Computed values

## CdSiN2 [Pna21]
r2SCANh results
volume: 11.8 Å³/atom

## Cu4NiHo [P-6m2]
DFT (r2SCAN) results
remark: 4f moments left out
magnetic moment: 0.00 μB/atom

## Bi6TeO12 [R-3]
r2SCAN+rVV10 results
magnetic moment: 0.00 μB/atom

## La2CoIrO6 [P21/c]
hybrid DFT (HSE06) results
calculated least direct gap: 1.31 eV
density: 8.30 g/cm³
energy above competing phases: -8 meV/atom
measured: band gap = 0.26 eV (thermal activation of resistivity)

## CrMoNb2 [Immm]
DFT (r2SCAN) results
largest atomic moment: 1.33 μB
magnetisation: 0.00 T
size of the spin polarisation at Fermi level: 0.00 %
lead of parallel spins over the best other order: -17 meV per magnetic atom

## SnSO4 [Pnma]
r2SCAN+rVV10 results
shear modulus: 16 GPa
Young's modulus: 42 GPa

## cubic BaSnO3 [Pm-3m]
derived from a search for surface states (r2SCAN) results
share of the crystal's semilocal gap that the face keeps: 36 %

## SrCu2Sn2 [C2/m], (310) surface
DFT (r2SCAN) results
work function: 3.61 eV

## TaCu3TeSe2S [Cm]
DFT (r2SCAN) results
volume: 23.1 Å³/atom

## RbRuS2 [C2/c]
DFT (r2SCAN) results
bulk modulus: 27 GPa

## USb2O6 [C2/m]
DFT (r2SCAN) results
electronic permittivity by r2SCAN: 5.26

## Cu5Er4P7 [I-42m]
DFT (r2SCAN) results
density: 7.64 g/cm³
energy above competing phases: 80 meV/atom
states at Fermi level: 0.14 per eV per atom

## CrGeO2 [R-3m], (11-1) surface
DFT (r2SCAN) results
work function: 4.09 eV

## Zn3Ba2Si (111) [Fmmm]
DFT (r2SCAN) results
adsorption energy of whole NH3 in r2SCAN: -0.59 eV

## Ta2Ni4O9 [P-3c1]
r2SCAN+U results
formation energy: -2.15 eV/atom

## Al2FeZr6 (10-10) [P-62m]
DFT (r2SCAN) results
work function: 3.87 eV

## In4Se3S2 [C2/m]
r2SCAN+rVV10 results
remark: with most of the surface rearranged
elongation of the equilibrium shape: 1.321
flatness of the equilibrium shape: 1.08
share of the equilibrium shape on its main form of face: 29 %
mean surface energy of the equilibrium shape: 0.35 J/m²
formation energy of a 5 nm particle: -0.573 eV per atom
sphericity of the equilibrium shape: 0.89

## Nb6Ta3Ti [P21/m]
DFT (r2SCAN) results
bulk modulus: 172 GPa

## Ti2Sr2O5 [P4/mmm]
DFT (r2SCAN) results
formation energy: -3.18 eV/atom

## Ta2ZrC2 (010) [Immm]
DFT (r2SCAN) results
remark: on (010), with the saddle 0.10 eV below the gas
barrier to splitting gaseous H2 in r2SCAN: 0 eV

## AgBa6O2 [C2/c]
r2SCAN+rVV10 results
elongation of the equilibrium shape: 1.11
flatness of the equilibrium shape: 1.03
share of the equilibrium shape on its main form of face: 17 %
mean surface energy of the equilibrium shape: 0.389 J/m²
formation energy of a 5 nm particle: -1.120 eV per atom
sphericity of the equilibrium shape: 0.95

## ordered Sr0.25Ca0.75O (110) [Pm-3m]
DFT (r2SCAN) results
surface energy: 1.07 J/m2

## CoFeV2Zr2 [P21/m]
DFT (r2SCAN) results
largest atomic moment: 2.33 μB
magnetisation: 0.00 T
size of the spin polarisation at Fermi level: 0.00 %
lead of parallel spins over the best other order: -20 meV per magnetic atom

## Ni31Si12 [P321]
DFT (r2SCAN) results
adsorption energy of O by r2SCAN: -0.59 eV
adsorption energy of N less that of O by r2SCAN: -0.198 eV

## AlAgSc4Si4 (210) [P4/m]
DFT (r2SCAN) results
work function: 4.35 eV

## Zr3TiN4 [R-3m]
DFT (r2SCAN) results
calculated band gap: 0.00 eV

## Al2Ta3N (221) [P4132]
r2SCAN+rVV10 results
surface energy: 2.59 J/m2

## CuCoZr [Imma]
DFT (r2SCAN) results
volume: 14.4 Å³/atom

## PtBe7Zn8S16 [P1]
DFT (r2SCAN) results
remark: the magnetic order is undecided
magnetic moment: 0.06 μB/atom

## RbMgCO3F (10-10) [P-62m]
DFT (r2SCAN) results
surface energy: 0.68 J/m2

## antimony telluride [P-3m1], no spin
r2SCAN+rVV10 results
volume: 33.4 Å³/atom
measured: Sb2Te3 (R-3m): volume = 31.24 Å³/atom (diffraction)

## CdMg2SeS2 [Cmc21], sodium incorporated on the magnesium sublattice
the study of a defect (r2SCAN+rVV10, against HSE06's band edges, with one trapped carrier's self-interaction removed) results
defect's formation energy in mid-gap, under the growth that favours it: 0.48 eV